First-principles data

| compound | space group | case | theory | remark | volume per atom [Å³/atom] | expt. |
|---|---|---|---|---|---|---|
| tetragonal Hg2SeTe | P-4m2 | - | Stillinger-Weber (force field) | - | 31 | - |
| cubic KSrZrBiO6 | F-43m | - | SevenNet-0 (machine-learned potential) | - | 15 | - |
| tetragonal PbSrTi2O6 | P4/mmm | at 10 GPa | DFT-r2SCAN | - | 12 | - |
| tetragonal HfWO5 | I4mm | at 6 GPa | DFT-PBE | - | 19 | - |
| trigonal ScGaAl2N4 | P3m1 | - | MACE-MPA-0 (machine-learned potential) | - | 12 | - |
| PdCoO2 delafossite | - | - | DFT-PBEsol | - | 10 | - |
| tetragonal Fe5Pt3Ni2 | P4/mmm | - | DFT-PBEsol | - | 13 | - |
| hexagonal Sr | P63/mmc | - | revTPSS | - | 54 | Sr (Fm-3m): volume = 56.32 Å³/atom (diffraction) |
| hexagonal WHfSe4 | P-6m2 | - | optB88-vdW | - | 23 | - |
| monoclinic GaAlP2 | Cm | +1% biaxial strain in the (010) plane | GFN1-xTB (tight binding) | - | 22 | - |
| rhombohedral Hg5Se2Te3 | R3m | +3% biaxial strain in the (001) plane | DFT-PBEsol | - | 34 | - |
| orthorhombic Ga3AlAs3Sb | Pmm2 | - | DFT-PBEsol | - | 24 | - |
| tetragonal W8CoNiSi2 | P422 | - | MACE-MPA-0 (machine-learned potential) | - | 14 | - |
| TlGaBi2 | P4/mmm | - | DFT-PBEsol | - | 28 | - |
| BaMgBiCl | P4/nmm | - | MACE-MPA-0 (machine-learned potential) | - | 37 | - |
| β′-AuZn | - | at 8 GPa | DFT-PBE | - | 15 | AuZn (Pm-3m) at ambient pressure: volume = 16.23 Å³/atom (diffraction) |
| monoclinic SnMgGe2N4 | Cm | - | PET-MAD-S 1.6+D3(BJ) (machine-learned potential) | - | 13 | - |
| orthorhombic Ta3WMo2 | Amm2 | -1.5% uniaxial strain along [010] | EAM (force field) | - | 17 | - |
| TiSiO4 | C2/m | +1.5% uniaxial strain along [010] | DFT-PBEsol | - | 10 | - |
| hexagonal Nb2VN3 | P-6m2 | +1.2% biaxial strain in the (0001) plane | DFT-PBEsol | - | 10 | - |
| In2AuSb | F-43m | - | DFT-r2SCAN | - | 24 | - |
| TaMoRuCo | Pmmm | - | DFT-PBE | - | 14 | - |
| hexagonal Tl3Al | P-6m2 | at 2 GPa | DFT-PBE | - | 26 | - |
| orthorhombic CuBiBr4 | Cmmm | - | DFT-PBE | doubtful | 32 | - |
| tetragonal K3ZnH5 | I4/mcm | +1.5% biaxial strain in the (001) plane | PET-MAD-S 1.6 (machine-learned potential) | - | 17 | unstrained K3ZnH5 (I4/mcm): volume = 17.83 Å³/atom (diffraction) |
| TaNbAs2 | Imm2 | - | rSCAN | - | 17 | - |
| monoclinic PdNi2 | C2/c | +0.8% biaxial strain in the (010) plane | EAM (force field) | - | 13 | - |
| trigonal SnReS3Se | P3m1 | at 1 GPa | rVV10 | - | 22 | - |
| monoclinic SnSi3CGe3 | Pm | - | GFN1-xTB (tight binding) | - | 20 | - |
| Ni2GeSi | Pmn21 | +1% biaxial strain in the (010) plane | DFT-PBEsol | - | 13 | - |
| monoclinic NbAs2 | C2/m | started as C2 | PET-OMat-S (machine-learned potential) | - | 19 | volume = 18.01 Å³/atom (295 K, diffraction) |
| HfMoSi | Ima2 | - | PET-OMAD-S (machine-learned potential) | - | 16 | - |